cubic OsNi2Si in Fm-3m, no. 225 (on the lattice of FeNi2Si) was studied in GGA-PBE, where its total magnetic moment per atom equals 0.00 μB/atom.
rock-salt HfC in Fm-3m was studied in GGA-PBE, where its formation energy per atom equals -1.00 eV per atom. In experiments on it, the formation enthalpy is -230.3 kJ/mol (B1, 298 K).
Within SevenNet-l3i5 (machine-learned potential), wurtzite indium antimonide is found to have a C44 of 9.96 GPa, a Voigt-Reuss-Hill Poisson ratio ν_VRH of 0.360, an empirical Vickers hardness estimate of 1.706 GPa, an aggregate compressional wave velocity VP of 3.099 km/s, a polycrystalline shear wave velocity of 1.450 km/s and a Debye temperature from elastic wave velocities of 146.4 K. As measured, InSb (F-43m) has a Poisson's ratio of 0.298 (isotropic average of measured elastic constants), a longitudinal speed of sound of 3.59 km/s (293 K), a transverse speed of sound of 1.91 km/s (293 K) and a Debye temperature of 202 K. As measured, InSb (sphalerite, F-43m) has a Vickers hardness of 2.2 GPa (50 g load).
rhombohedral B6N5As in R32, no. 155 (at 1.5 GPa) was studied in rev-vdW-DF2, where its electron effective mass equals 0.69 m₀.
Within GGA-PBE, rhombohedral TaCrCN in R3m, no. 160 is found to have a cell volume per atom of 10.0 Å³/atom.
A 2D sheet of GeBi2Te4 was studied in HSE, where its E_vac − E_CBM equals 4.19 eV.
rhombohedral BaHfSiCl in R3m, no. 160 was studied in GGA-PBE, where its mass per unit volume equals 5.845 g/cm3, its avg. NN distance rNN equals 2.845 Å, its cell length a equals 4.079 Å, its c-axis length equals 22.44 Å and its average nearest-neighbor distance at the 3-coordinate Si site equals 2.638 Å.
Within r²SCAN, ζ-niobium pentoxide (+1.6% uniaxial strain along [010], other dimensions held) is found to have an electron effective mass of 1.21 m₀. Experimentally, Nb2O5 (α) has an electron mass of 4 m_e (oxygen-deficient, n-type, Seebeck effect).
cubic MgHgAl4O8 in F-43m, no. 216 was studied in MACE-MPA-0 (machine-learned potential), where its lowest optical phonon frequency at Γ (imaginary shown as negative) equals 114.2 cm-1.
trigonal vanadium diselenide (VSe2) in P-3m1, no. 164 was studied in PBE+D3(BJ), where its cell length a equals 3.293 Å, its c-axis length equals 5.992 Å, its mass per unit volume equals 6.165 g/cm3, its avg. NN distance rNN equals 2.468 Å, its smallest first-neighbour distance of selenium equals 2.468 Å and its d_max from Se to its first coordination shell equals 2.468 Å. Measurements on it find a = 3.354, c = 6.097 Å (1T, single crystal, 300 K, synchrotron X-ray diffraction).
hexagonal KV3F10 in P6_3mc, no. 186 was studied in r²SCAN, where its highest spin magnetic moment among all atomic sites equals 1.860 μ_B.
Within LDA, monoclinic In4Ga2P3As3 in Cm, no. 8 (-1.5% biaxial strain in the (001) plane) is found to have an energy relative to the unstrained structure of 4.986 meV per atom and a mean in-plane stress (negative in compression) of -2.164 GPa.
tetragonal NaLaZr2O6 in P4/mmm, no. 123 (at 6 GPa) was studied in GGA-PBE, where its volume change equals -3.503 %.
PdFe in Pm-3m was studied in GGA-PBEsol (remark: not the ground state), where its total magnetic moment per atom equals 1.69 μB/atom. Experimentally, PdFe (alloy, Fm-3m) has a saturation moment per atom of 1.685 μB (magnetic induction).
Within PW91, Si3Ge5 in P-43m is found to have a cell volume per atom of 22.8 Å³/atom.
orthorhombic Ba3ZrHf2O9 in Cmmm, no. 65 was studied in GGA-PBEsol (remark: doubtful), where its hole effective mass (harmonic mean over directions) equals 1.198 m₀.
Within rev-vdW-DF2, hexagonal Nb5C6 in P6_3/mcm, no. 193 (on the lattice of Nb5N6) is found to have a calculated band-gap energy of 0.00 eV.
Within LDA, orthorhombic HfSnO4 in Cmmm, no. 65 (-0.5% uniaxial strain along [010]) is found to have a calculated band-gap energy of 2.01 eV.
Within GGA-PBEsol, KLaTi2O6 in P4/mmm (+2.4% shear strain between [100] and [001]) (remark: without LO-TO splitting) is found to have a highest Γ-point phonon frequency of 736 cm-1.
HfGeO4 in Pmn21 (-1.6% biaxial strain in the (001) plane) was studied in GGA-PBEsol, where its d_max from Hf to its first coordination shell equals 2.126 Å and its relative change in the (001) interplanar spacing equals 2.440 %.
Within GGA-PBEsol, trigonal Al3NPSb in P3m1, no. 156 (+1.5% uniaxial strain along [11-20]) is found to have a mean transverse strain ε_trans of -0.428 %.
rhombohedral Ga3AlP3As in R3m, no. 160 was studied in mBJ, where its calculated band-gap energy equals 2.24 eV.
Within PBE+D3(BJ), GeSSe in P3m1 is found to have a formation energy per atom of -0.25 eV per atom.
Within r²SCAN, tetragonal lead titanate (-2.4% biaxial strain in the (110) plane) is found to have a hole effective mass (harmonic mean over directions) of 0.501 m₀, an energy relative to the unstrained structure of 9.649 meV per atom and a mean in-plane stress (negative in compression) of -5.056 GPa.